{"formula": "Fe7Ni2", "sg": "P-3m1", "xc": "r2SCAN", "lowest zone-center optical phonon frequency (negative if imaginary) [cm-1]": 140.2}
{"formula": "Pb3ZnS2Se2", "sg": "P3m1, no. 156", "xc": "LDA", "harmonic average of the effective mass of holes over crystal directions [m_0]": 0.607}
{"formula": "Ti3WRu3Co", "sg": "P4mm, no. 99", "xc": "PBEsol", "ΔHf [eV/atom]": -0.45}
{"formula": "SrPbIn2Al2Te8", "sg": "P422, no. 89", "xc": "OFR2", "V/N [Å^3/atom]": 33.7}
{"formula": "Hf2TaSi2Ge", "sg": "Cmmm, no. 65", "xc": "HSE06", "density of states within about 0.2 eV of the Fermi energy [states/eV per atom]": 0.385}
{"formula": "MgTl2CdF6", "sg": "P4/mmm, no. 123", "case": "at a pressure of 3 GPa", "xc": "r2SCAN", "V/N [Å^3/atom]": 14.9}
{"formula": "velikite (Cu2HgSnS4)", "case": "at a pressure of 8 GPa", "xc": "GW (G₀W₀@HSE06)", "computed Eg^dir [eV]": 0.604, "median photon energy of the optical transitions [eV]": 4.729, "experimental value": "Cu2HgSnS4 (I-42m) at ambient pressure: band gap = 0.9 eV (powder, diffuse reflectance)"}
{"formula": "MgHg2Zn2Se5", "sg": "C222_1, no. 20", "xc": "PBEsol", "remark": "doubtful: the gap is so narrow that the bands may be inverted", "harmonic average of the effective mass of holes over crystal directions [m_0]": 0.103}